{"compound": "Ge2 S3", "space_group": "Pnma, orthorhombic", "method": "r2SCAN+rVV10", "Ge 4s PDOS per atom integrated over occupied states": 1.5, "centre of gravity of the occupied Ge 4s states with respect to the top of the valence band [eV]": -7.90, "Ge 4p PDOS per atom integrated over occupied states": 2.1, "S 3p PDOS per atom integrated over occupied states": 4.4, "centre of gravity of the occupied S 3p states with respect to the top of the valence band [eV]": -3.19}
{"compound": "Ta3W", "space_group": "Immm", "method": "r2SCAN meta-GGA", "shear modulus of elasticity [GPa]": 79.9, "elastic modulus [GPa]": 215, "ν": 0.34, "volumetric mass density [g/cm³]": 17.3, "hydrostatic bulk modulus [GPa]": 227, "universal anisotropy index A^U": 0.12}
{"compound": "C6H8Cl4N4Pd", "space_group": "P21/c, monoclinic", "method": "r2SCAN+rVV10", "energy offset between the first and second valence bands [eV]": 0.00}
{"compound": "La3 Ni2 Zn2", "space_group": "C2/m, monoclinic", "method": "r2SCAN meta-GGA", "imaginary part of the interband dielectric function at 3 eV": 10, "imaginary part of the interband dielectric function at 5 eV": 5.1}
{"compound": "Br6 Cs1 Mn2 Tl1", "space_group": "C2/c, monoclinic", "method": "r2SCAN+U+rVV10", "enthalpy of formation [eV atom⁻¹]": -1.30}
{"compound": "Y4SnPSe2", "space_group": "P2/m", "method": "r2SCAN+rVV10", "principal component of the electric field gradient at the tin site [×10²¹ V/m²]": 1.17, "η_Q(Sn)": 0.77, "principal component of the electric field gradient at the phosphorus site [×10²¹ V/m²]": 0.92, "η_Q(P)": 0.62}
{"compound": "Cr5 Fe1 V6", "space_group": "Immm, orthorhombic", "method": "r2SCAN meta-GGA", "electronic DOS at the Fermi energy [per eV per atom]": 0.74}
{"compound": "barium thiosilicate", "space_group": "P21/m, monoclinic", "method": "r2SCAN+rVV10 shifted to the HSE06 gap", "direct absorption onset at α = 1 μm⁻¹ [eV]": 4.42, "theoretical onset–gap separation (E_onset − E_gap) [eV]": 0.30, "direct absorption onset at α = 10 μm⁻¹ [eV]": 4.76, "direct-transition absorption coefficient α(589 nm) [per μm]": 0.00, "ideal solar cell efficiency η (thickness L = 0.5 μm, direct absorption) [%]": 0.0}
{"compound": "Bi1 Dy1 Rh1", "space_group": "P-62m, hexagonal", "method": "r2SCAN meta-GGA", "electronic DOS at the Fermi energy [per eV per atom]": 0.50}
{"compound": "Ag2 Br8 Cs1 Os1", "space_group": "P-1, triclinic", "method": "r2SCAN+rVV10", "abs(m_spin) on Os (SOC) [μ_B]": 1.25}
{"compound": "O1 Pu1 Sn1", "space_group": "P4/nmm, tetragonal", "method": "r2SCAN meta-GGA", "mean atomic volume [Å³/atom]": 21.0}
{"compound": "Ir5 Mg1 Nb4", "space_group": "P4/mmm, tetragonal", "method": "r2SCAN meta-GGA", "nearest-neighbour bond length d(Nb–Ir) [Å]": 2.71, "nearest-neighbour bond length d(Mg–Ir) [Å]": 2.73}
{"compound": "Au2 Ga1 Ni1 O6", "space_group": "C2/c, monoclinic", "method": "r2SCAN+U", "electron mass parallel to the b-axis [mₑ]": 2.1, "m_e* at 7° from the ab-plane normal [mₑ]": 2.8, "electron effective mass at 7° from the a axis [mₑ]": 4.5}
{"compound": "Cu1 Hf3 Ni8", "space_group": "R3m, rhombohedral", "method": "r2SCAN meta-GGA", "principal component of the electric field gradient at the copper site [×10²¹ V/m²]": -0.04, "η_Q(Cu)": 0.00, "absolute value of eQV_zz/h at the copper nucleus [MHz]": 0.214, "highest-frequency Cu NQR line [MHz]": 0.107}
{"compound": "La2Pd4Sn3Bi", "space_group": "P-4m2", "method": "r2SCAN meta-GGA", "ω_p [eV]": 4.30, "Fermi-surface rms average of v_F [×10⁵ m/s]": 5.46, "ρ·λ [×10⁻¹⁶ Ω m²]": 15.2, "minimum unscreened plasma frequency [eV]": 2.89, "largest principal value of ω_p [eV]": 4.85, "resistivity–mean free path product along the best axis [×10⁻¹⁶ Ω m²]": 12.3}
{"compound": "C10H18N2O6Zn2", "space_group": "P21/c, monoclinic", "method": "r2SCAN+rVV10", "electron effective mass m* [mₑ]": 1.20}
{"compound": "Ba2 Ge4 Ni5", "space_group": "C2/m, monoclinic", "method": "r2SCAN meta-GGA", "elastic tensor component C44 [GPa]": 41.2, "elastic tensor component C55 [GPa]": 26.7, "elastic tensor component C66 [GPa]": 16.0, "elastic tensor component C15 [GPa]": -4.3, "elastic tensor component C25 [GPa]": -13.1, "elastic tensor component C35 [GPa]": 6.8}
{"compound": "Cu1 La5 O7 S5 Ti2", "space_group": "Pnma, orthorhombic", "method": "r2SCAN meta-GGA", "mean atomic volume [Å³/atom]": 17.5, "experiment": "volume = 17.51 Å³/atom (diffraction)"}
{"compound": "Cl5 Na1 Rb1 Y1", "space_group": "C2/c, monoclinic", "method": "r2SCAN + spin-orbit coupling", "SOC-induced valence-band spin splitting [meV]": 0.00, "valence-band spin-splitting coefficient α [eV Å]": 0.00, "conduction-electron spin splitting [meV]": 0.00, "spin-splitting strength α in the conduction band [eV Å]": 0.00}
{"compound": "Mg2 N6 Ta2 Ti1", "space_group": "C2/m, monoclinic", "method": "r2SCAN meta-GGA", "shear modulus of elasticity [GPa]": 107, "elastic modulus [GPa]": 268, "ν": 0.26, "volumetric mass density [g/cm³]": 7.31, "hydrostatic bulk modulus [GPa]": 177, "universal anisotropy index A^U": 3.0}
{"compound": "K4LiNp3O12", "space_group": "I4/mmm", "method": "r2SCAN+U", "principal component of the electric field gradient at the potassium site [×10²¹ V/m²]": 0.23, "η_Q(K)": 0.25, "absolute value of eQV_zz/h at the potassium nucleus [MHz]": 0.329, "highest-frequency K NQR line [MHz]": 0.166, "principal component of the electric field gradient at the lithium site [×10²¹ V/m²]": 0.023, "η_Q(Li)": 0.00}
{"compound": "C18H14Te", "space_group": "C2/c, monoclinic", "method": "r2SCAN+rVV10 shifted to the HSE06 gap", "index of refraction at 589 nm for light polarized 39° from the c-axis": 1.87, "refractive index at 589 nm for light polarized along b": 2.04, "principal refractive index at 589 nm (49° from a)": 2.11}
{"compound": "Fe1 In1 Se3 U1", "space_group": "Cmcm, orthorhombic", "method": "r2SCAN+rVV10", "enthalpy of formation [eV atom⁻¹]": -0.86}
{"compound": "NdRuAsO", "space_group": "P4/nmm", "method": "r2SCAN meta-GGA", "Nd 5d PDOS per atom integrated over occupied states": 1.4, "occupied Nd 5d band center relative to the Fermi level [eV]": -4.27, "Ru 4d PDOS per atom integrated over occupied states": 7.5, "occupied Ru 4d band center relative to the Fermi level [eV]": -2.34, "As 4s PDOS per atom integrated over occupied states": 1.6, "occupied As 4s band center relative to the Fermi level [eV]": -11.66}